Computed values

r²SCAN predicts that the La-Ni-Sn compound LaNiSn2 in Cmcm has a maximum phonon frequency of 237 1/cm, a first moment of the normalized phonon density of states of 127 1/cm, a Debye temp. (from avg. phonon frequency) of 244 K, a width of the widest forbidden frequency range between phonon bands of 20 1/cm, a zero-point vibrational energy of 23.7 meV per atom and a cV(298 K) of 0.221 J/g·K. Measurements on it find a Debye temperature of 258 K (calorimetric, low-temperature heat capacity).
r²SCAN gives rubidium lithium lead oxide (Rb2Li14Pb3O14) in Immm a maximum phonon frequency of 714 1/cm, a maximum longitudinal phonon frequency at the Gamma point of 699 1/cm, a first moment of the normalized phonon density of states of 362 1/cm, a Debye temp. (from avg. phonon frequency) of 694 K, a width of the widest forbidden frequency range between phonon bands of 9 1/cm and a zero-point vibrational energy of 67.3 meV per atom.
r²SCAN gives HoWO4Cl in C2/m a maximum phonon frequency of 1014 1/cm, a maximum longitudinal phonon frequency at the Gamma point of 1009 1/cm, a first moment of the normalized phonon density of states of 331 1/cm, a Debye temp. (from avg. phonon frequency) of 635 K, a width of the widest forbidden frequency range between phonon bands of 378 1/cm and a zero-point vibrational energy of 61.6 meV per atom.
r²SCAN gives double perovskite Ba2CaIrO6 a maximum phonon frequency of 775 1/cm, a first moment of the normalized phonon density of states of 296 1/cm, a Debye temp. (from avg. phonon frequency) of 569 K, a width of the widest forbidden frequency range between phonon bands of 158 1/cm, a zero-point vibrational energy of 55.1 meV per atom and a cV(298 K) of 0.337 J/g·K.